Simulation summary

Within LDA, Ga4AlP2Sb3 (R3m, No. 160) is found to have a cell volume per atom of 24.6 Å³ per atom. the cobalt nickel silicide Co3NiSi8 (C2/m, No. 12) was studied in GFN1-xTB (tight binding), where its cell volume per atom equals 13.9 Å³ per atom. Within revPBE, corundum-type indium sesquioxide is found to have a cell volume per atom of 13.7 Å³ per atom. Experimentally, it has a volume of 12.61 Å³/atom (diffraction). Within PET-OMat-S (machine-learned potential), CdSb (Pbca) is found to have a cell volume per atom of 30.2 Å³ per atom. Experiment gives it a volume of 28.46 Å³/atom (diffraction). the copper thallium selenide Cu2TlSe2 (I4/mmm, No. 139) (under uniaxial strain of +3% in the [100] direction) was studied in PET-OMat-S (machine-learned potential), where its cell volume per atom equals 21.7 Å³ per atom. Within PBE+D3(BJ), ordered WS1.5Se0.5 (P-3m1, No. 164) is found to have a cell volume per atom of 18.0 Å³ per atom. the hafnium zirconium nitride Hf5ZrN6 (P4/mmm, No. 123) was studied in MACE-MPA-0 (machine-learned potential), where its cell volume per atom equals 11.7 Å³ per atom. Within PBEsol+D3(BJ), In2GaPSb2 (P3m1) is found to have a cell volume per atom of 28.5 Å³ per atom. Within PET-MAD-S 1.6 (machine-learned potential), GaAl2N3 (Cm) (Cm order with 50% unlike pairs) is found to have a cell volume per atom of 10.7 Å³ per atom. 8H-silicon carbide (P63mc, No. 186) was studied in SevenNet-l3i5 (machine-learned potential), where its cell volume per atom equals 10.5 Å³ per atom. Measurements on it find a volume of 10.34 Å³/atom (8-layer polytype, diffraction). Within MACE-MPA-0 (machine-learned potential), Cd4HgSSe4 (R3m) is found to have a cell volume per atom of 29.6 Å³ per atom. Within CHGNet 0.3.0 (machine-learned potential), wurtzite gallium(III) phosphide (+2% (10-10) biaxial strain) is found to have a cell volume per atom of 21.0 Å³ per atom. In the lab, unstrained GaP (F-43m) shows a volume of 20.24 Å³/atom (diffraction).